{"compound": "TaNb5C6", "space_group": "P-6", "method": "SevenNet-0 (machine-learned potential)", "volume [Å3/atom]": 12.3}
{"compound": "Pb2HfTiO6", "space_group": "Pmm2", "system": "+1% biaxial strain in the (001) plane", "method": "PBE", "volume [Å3/atom]": 13.9}
{"compound": "ScTaZnAs", "space_group": "Pmmn", "method": "r2SCAN", "volume [Å3/atom]": 18.7}
{"compound": "B4Ge", "space_group": "R-3m", "method": "r2SCAN", "volume [Å3/atom]": 9.7}
{"compound": "Sr2TiSnO6", "space_group": "P4/mmm", "method": "LDA", "volume [Å3/atom]": 12.3}
{"compound": "ZrPtS4", "space_group": "P2/m", "system": "-3% (100) biaxial strain", "method": "PBE+D3(BJ)", "volume [Å3/atom]": 19.0}
{"compound": "CoNi3Si8", "space_group": "Pm-3m", "method": "PET-OMat-S (machine-learned potential)", "volume [Å3/atom]": 13.1}
{"compound": "VWN2", "space_group": "Amm2", "system": "-1.5% [001] uniaxial strain", "method": "PBEsol", "volume [Å3/atom]": 9.2}
{"compound": "In6P3AsSb2", "space_group": "Pm", "method": "SevenNet-0 (machine-learned potential)", "volume [Å3/atom]": 30.1}
{"compound": "Co3NiSi4", "space_group": "R3", "system": "-2% biaxial strain in the (11-20) plane", "method": "LDA", "volume [Å3/atom]": 10.2}
{"compound": "InGaScAlSe6", "space_group": "R3", "method": "PBEsol", "volume [Å3/atom]": 22.7}
{"compound": "MgHf", "space_group": "R-3m", "method": "LDA", "volume [Å3/atom]": 20.5}
{"compound": "HfAg5Sn2", "space_group": "Pmm2", "method": "PBEsol", "volume [Å3/atom]": 18.7}
{"compound": "ordered Ga0.25In0.75Sb", "space_group": "Amm2", "method": "PBEsol", "volume [Å3/atom]": 33.1}
{"compound": "BaBeTe2", "space_group": "P3m1", "method": "PBE", "volume [Å3/atom]": 37.5}
{"compound": "TaReS2Se2", "space_group": "P-6m2", "method": "rev-vdW-DF2", "volume [Å3/atom]": 19.3}
{"compound": "CoFe3", "space_group": "P4/mmm", "method": "MEAM (force field)", "volume [Å3/atom]": 11.7}
{"compound": "K2Hg3Ge2S8", "space_group": "C2", "method": "PET-OMat-S (machine-learned potential)", "volume [Å3/atom]": 28.0, "experimental value": "volume 25.76 Å³/atom (293 K, diffraction)"}
{"compound": "HfSi3C2Ge2", "space_group": "P3m1", "system": "pressurized to 15 GPa", "method": "PBEsol", "volume [Å3/atom]": 13.3}
{"compound": "ordered Ga0.75Al0.25Sb", "space_group": "Cm", "system": "Cm ordering, 46% unlike pairs", "method": "PBEsol", "volume [Å3/atom]": 28.7}
{"compound": "barium hexaboride", "space_group": "Pm-3m", "system": "-2.4% (110) biaxial strain", "method": "PBEsol", "volume [Å3/atom]": 10.5, "experimental value": "unstrained BaB6 (Pm-3m): volume 11.11 Å³/atom (diffraction)"}
{"compound": "In3AlSb3As", "space_group": "Pm", "method": "PBE", "volume [Å3/atom]": 32.9}
{"compound": "ZnSnN2", "space_group": "R3m", "method": "PBE+D3(BJ)", "volume [Å3/atom]": 13.8}
{"compound": "GaInBN3", "space_group": "Cmcm", "method": "rev-vdW-DF2", "volume [Å3/atom]": 11.6}
{"compound": "PbSiGe2", "space_group": "P-4m2", "method": "SevenNet-0 (machine-learned potential)", "remark": "doubtful: it relaxed to a cell whose proportions differ from the given one's by over 8%", "volume [Å3/atom]": 27.6}
{"compound": "tetragonal barium peroxide", "space_group": "I4/mmm", "method": "r2SCAN", "volume [Å3/atom]": 16.6, "experimental value": "volume 16.52 Å³/atom (diffraction)"}
{"compound": "In4Se3S", "space_group": "R3m", "system": "at 2 GPa", "method": "PBE+D3(BJ)", "volume [Å3/atom]": 27.0}
{"compound": "Ho2CoGa3", "space_group": "P63/mmc", "method": "PBE", "volume [Å3/atom]": 18.1}
{"compound": "Na3Li3CdBr8", "space_group": "C2/m", "system": "+1.5% (100) biaxial strain", "method": "PET-MAD-S 1.6 (machine-learned potential)", "volume [Å3/atom]": 25.6}
{"compound": "TaNbCN", "space_group": "P3m1", "system": "-1.2% [0001] uniaxial strain", "method": "PBEsol", "volume [Å3/atom]": 10.8}
{"compound": "AuAlSSe", "space_group": "Pmn2_1", "method": "PBEsol", "volume [Å3/atom]": 19.1}
{"compound": "D019 V3Sn", "space_group": "P6_3/mmc", "system": "pressurized to 8 GPa", "method": "LDA", "volume [Å3/atom]": 14.0, "experimental value": "V3Sn (P63/mmc) at ambient pressure: volume 15.99 Å³/atom (diffraction)"}